Simulation summary

Al2Rh3Ta (space group P4/mmm, #123); DFT (r2SCAN); bare intraband plasma frequency ħω_p 5.44 eV; minimum unscreened plasma energy over polarizations 5.36 eV; solar energy absorption of an opaque layer 43 %; VLT (10 nm film) 22 %; average interband contribution to Im(ε) in the 800–2500 nm range 22
In2LaRbCl6 (space group R3, #146); r²SCAN+rVV10; number of electrons in occupied 4p states per Rb atom 6.0; VBM-referenced center of mass of the occupied Rb 4p partial DOS -9.70 eV; number of electrons in occupied 5d states per La atom 1.5; number of electrons in occupied 4f states per La atom 0.2; VBM-referenced center of mass of the occupied La 4f partial DOS -2.12 eV; number of electrons in occupied 5s states per In atom 1.9
CsNpAs2O8 (space group P-3, #147); hybrid DFT (HSE06); computed bandgap energy 3.22 eV
scotlandite (PbSO3); DFT (r2SCAN); bulk modulus K 61 GPa
CoP2O6 (space group C2/c, #15); hybrid DFT (HSE06); computed direct gap Eg^dir 4.89 eV
YMg2Pt9 (space group P4/mmm); DFT (r2SCAN); plasma frequency ωp 4.73 eV; root mean square (RMS) electron velocity on the Fermi surface 4.13 ×10⁵ m/s; product of resistivity and mean free path 10.1 ×10⁻¹⁶ Ω m²; minimum plasma frequency 3.48 eV; maximum plasma energy ħω_p 5.24 eV; best-axis ρλ 8.30 ×10⁻¹⁶ Ω m²
Al3Hf2 (space group P4/m, #83); DFT (r2SCAN); reflectance at 450 nm 50 %; reflectance at 550 nm 53 %; reflectance at 633 nm 54 %; reflectance at 650 nm 54 %
AgZnF6 (space group P-31c); DFT (r2SCAN); shortest Zn–F bond length 1.99 Å; shortest Ag–F bond length 2.00 Å
Ir2RhMgSc4 (space group R-3m, #166); DFT (r2SCAN); interband ε2 at 3 eV 8.9; interband ε2 at 5 eV 12
C17H12ClN3O5 (space group P-1, #2); r²SCAN+rVV10; hole effective mass at 23° from the normal to the bc plane 3.3 m0; effective mass of holes in a direction inclined at 4° to [1−1−1] 27 m0
KScC2O6 (space group R-3, #148); DFT (r2SCAN); Vzz at the K nucleus -0.92 ×10²¹ V/m²; (Vxx − Vyy)/Vzz at the K site 0.00; K quadrupolar coupling magnitude 1.34 MHz; highest K NQR frequency 0.668 MHz; Vzz at the Sc nucleus 0.85 ×10²¹ V/m²; (Vxx − Vyy)/Vzz at the Sc site 0.00
Cu2Ba2SbO6 (space group C2/m, #12); r²SCAN+U; computed band gap of the insulating spin channel 1.95 eV
C7H4BrN (space group P21/c); r²SCAN+rVV10; cell volume per atom 12.1 A^3/atom
P-phase MoCu2S4; hybrid DFT (HSE06); computed bandgap energy 1.83 eV
BaLaON (space group R3m); DFT (r2SCAN); shortest La–N bond length 2.50 Å; shortest La–O bond length 2.71 Å; shortest Ba–O bond length 2.73 Å
Y8InSb3Te4 (space group R-3m); r²SCAN+rVV10; average Bader charge of Y 1.69 e; average Bader charge of In -2.04 e; average Bader charge of Sb -1.85 e; average Bader charge of Te -1.48 e
Pt3BaGe3 (space group Pm-3n, #223); DFT (r2SCAN); absorption cross section per unit volume of a small sphere in water from 400 to 700 nm 30 μm²/μm³; absorption cross section per unit volume of a small sphere in water from 700 to 1350 nm 4.4 μm²/μm³
Zr4NbNi5Sn5 (space group R3m); DFT (r2SCAN); CIE 1976 lightness 76; CIE a* 1; yellowness (b*) 1; C*ab 1
Ir2MnW (space group P4/mmm, #123); DFT (r2SCAN); density of states at the Fermi level with spin-orbit coupling 0.57 per eV per atom; cohesive energy per atom with spin-orbit coupling (SOC) 6.17 eV atom⁻¹
Ag3NpSe4 (space group C2/m); DFT (r2SCAN); computed band gap in the presence of spin-orbit coupling 0.00 eV
PdLiPSe4 (space group I4/mcm, #140); DFT (r2SCAN); formation enthalpy -0.49 eV atom⁻¹
BiGdSr4O8 (space group P2/m, #10); r²SCAN shifted to the HSE06 gap; zero-frequency electronic refractive index 2.12; ε∞ 4.48; n(589 nm) 1.97; Δn(λ → ∞) 0.186; birefringence Δn at 589 nm 0.350; direct-transition absorption onset at α = 1 × 10⁴ cm⁻¹ 1.38 eV
chalcopyrite ZnGeAs2; r²SCAN shifted to the HSE06 gap; zero-frequency electronic refractive index 3.49; ε∞ 12.2; n(589 nm) 4.43; Δn(λ → ∞) 0.039; birefringence Δn at 589 nm 0.186; direct-transition absorption onset at α = 1 × 10⁴ cm⁻¹ 1.16 eV [measured: refractive index = 3.5 (experimental value quoted from a compilation)]
AgPd9Sb2 (space group P4/mmm, #123); DFT (r2SCAN); product of resistivity and electron mean free path along the least favourable axis 23.5 ×10⁻¹⁶ Ω m²